DFT results

PbTiS3 (Pm-3m) by PET-MAD-S 1.6 (machine-learned potential) => volume per atom 21.6 Å3/atom
alpha-cristobalite GeO2 (P41212) by B3PW91 => calculated minimum vertical band gap 5.573 eV [experiment: GeO2 (rutile, P42/mnm): band gap 4.68 eV (10 K, optical absorption)]